Calculated properties

Al6AsP2Sb3 (space group Pmm2) by DFT (PBE) → atomic volume 26.0 Å³/atom
Mg₂CaSrO₈ (space group P-1) by SevenNet-0 (machine-learned potential) → atomic volume 11.8 Å³/atom
Al₅Cd (space group P2/m) by DFT (PBE) → atomic volume 17.8 Å³/atom
AlInS₂O (space group C2) by MACE-MPA-0 (machine-learned potential) → atomic volume 17.4 Å³/atom
Hg3S2Se (space group Cm) by Stillinger-Weber (force field) → atomic volume 26.1 Å³/atom
Sc (space group Fm-3m) by DFT-LDA → atomic volume 22.3 Å³/atom [measured: volume 23.41 Å³/atom (diffraction)]
half-Heusler NiDySb by MACE-MPA-0 (machine-learned potential) → atomic volume 21.5 Å³/atom [measured: volume 20.92 Å³/atom (diffraction)]
InAlGaScO₆ (space group R3) by DFT-LDA → atomic volume 10.3 Å³/atom
Ga₄P₃As (space group Pmm2) by MACE-MPA-0 (machine-learned potential) → atomic volume 21.5 Å³/atom
Al₅Mn₂ (space group P4/mbm) by DFT (PBE) → atomic volume 14.9 Å³/atom
Sn₂ZrHfS₄Se₄ (space group C2/m) by PBE+D3(BJ) → atomic volume 23.6 Å³/atom
ilmenite-type magnesium metagermanate by MACE-MPA-0 (machine-learned potential) → atomic volume 10.1 Å³/atom [measured: volume 9.67 Å³/atom (diffraction)]